| Formula | Space group | Case | Theory | Remark | Result | experiment |
|---|---|---|---|---|---|---|
| ZnCr2O4 | Fd-3m | - | r²SCAN+U, harmonic | without LO-TO splitting | highest optical phonon frequency at Γ 687 cm-1 | highest zone-centre phonon = 684 cm⁻¹ (cubic normal spinel, powder, 300 K, Raman) |
| half-Heusler MnNiSb | - | - | r²SCAN0 | - | cell volume per atom 17.3 Å^3/atom | volume = 17.16 Å³/atom (diffraction) |
| cubic Bi1 Cl6 Cs2 Na1 | No. 225 | - | r²SCAN-L | - | theoretical minimum direct band gap 4.19 eV | - |
| rock-salt VN | - | - | BLYP | - | incompressibility 257 GPa | VN (Fm-3m): bulk modulus = 267.7 GPa (film, from elastic constants measured by line-focus acoustic microscopy) |
| Ag4V2O7 | Pbca | on the r2SCAN structure | G₀W₀@r²SCAN, plus r²SCAN's shift by spin-orbit coupling | - | theoretical bandgap energy 2.73 eV | - |
| D03 Fe3Al | - | - | r²SCAN+rVV10 | - | net magnetization 1.84 μB per atom | saturation moment per atom = 1.3 μB |
| orthorhombic CaZrO3 | - | - | r²SCAN+D4 | - | second-order elastic constant C33 271 GPa; second-order elastic constant C44 85.2 GPa; second-order elastic constant C66 97.3 GPa | - |
| FeCr2O4 | Fd-3m | - | HSE06+D3 | D3 may have made this false | isotropic shear modulus 68.6 GPa; isotropic Young's modulus 185 GPa; orientation-averaged Poisson's ratio 0.349; second-order elastic constant C11 266 GPa; second-order elastic constant C12 175 GPa; second-order elastic constant C13 175 GPa | shear modulus = 104.9 GPa (chromite, spinel, single crystal, 298 K), C11 = 322 GPa (chromite, spinel, single crystal, 298 K), C12 = 143.7 GPa (chromite, single crystal, 298 K) |
| orthorhombic F3 Mn1 Na1 | No. 62 | - | r²SCAN+D3 | - | incompressibility 69 GPa | - |
| 1T-SnS2 | - | based on the r²SCAN-rVV10 crystal structure | QSGW with the vertex | - | theoretical minimum direct band gap 3.10 eV | smallest direct gap = 2.88 eV (CdI2 type (C6), direct transition, optical absorption) |
| rock-salt AgF | - | using the HSE06-relaxed structure | r²SCAN with independent particles and HSE06's gap, where absorption reaches 1 per μm | by direct transitions alone, 1.60 eV above the indirect gap | theoretical E_g (optical) 3.09 eV | band gap = 2.8 eV (rocksalt, indirect) |
| monoclinic Ge1 S3 Sn1 | No. 14 | - | HSEsol | - | unit-cell edge length a 7.428 angstrom; lattice parameter b 10.340 angstrom; c-axis lattice parameter 6.777 angstrom; angle β between lattice vectors a and c 105.76 degrees | b = 10.22, c = 6.873 Å (on the paper's own axes) |